{"formula": "Mg1 O2 Sn1", "sg": "P2_1/m, #11", "case": "+1% strain applied along the [010] axis", "xc": "MACE-MPA-0 (machine-learned potential)", "E_strain [meV per atom]": 0.217, "axial stress under uniaxial loading (tensile positive) [GPa]": 0.419}
{"formula": "B2 C2 Ge3 Zn3", "sg": "P-6m2, #187", "xc": "PET-OMat-S (machine-learned potential)", "volume per atom [Å^3/atom]": 13.3}
{"formula": "Pt1 S2 Se2 Sn1", "case": "nanosheet, +4.5% in-plane biaxial strain", "xc": "DFT (PBEsol)", "IP [eV]": 5.77}
{"formula": "Mn5 Ni2 O12 V1", "sg": "C2/m, #12", "xc": "PBE+U", "largest single-site spin moment (m_max) [μ_B]": 4.070}
{"formula": "rock-salt rubidium bromide", "case": "-3% strain applied along the [001] axis", "xc": "PBE+D3(BJ)", "reciprocal of the direction-averaged inverse hole effective mass [m_e]": 1.262, "E_strain [meV per atom]": 5.873, "axial stress under uniaxial loading (tensile positive) [GPa]": -1.343}
{"formula": "LiHgSn", "sg": "P63/mmc", "xc": "r2SCAN meta-GGA", "mean density of states in a window of roughly ±0.2 eV centred on EF [states/eV per atom]": 0.446}
{"formula": "C1 Cr1 N2 Nb2", "sg": "Immm, #71", "case": "(001) biaxial strain, ε = +1.2%", "xc": "DFT (PBEsol)", "maximum first-shell bond length around nitrogen [angstrom]": 2.272, "perpendicular strain ε⊥ along the (001) normal [%]": -0.930}
{"formula": "Al9 Co2 Eu1", "sg": "P6/mmm, #191", "case": "under 10 GPa", "xc": "DFT (PBE)", "cell parameter a [angstrom]": 7.654, "unit cell dimension c [angstrom]": 3.734, "ρ [g/cm^3]": 4.494, "mean distance to the closest neighbouring atom [angstrom]": 2.442, "minimum first-shell coordination distance d_min of Co [angstrom]": 2.209, "maximum first-shell bond length around cobalt [angstrom]": 2.486, "experimental value": "Al9 Co2 Eu1 (P6/mmm) at ambient pressure: a = 7.865, c = 3.898 Å (293 K, diffraction)"}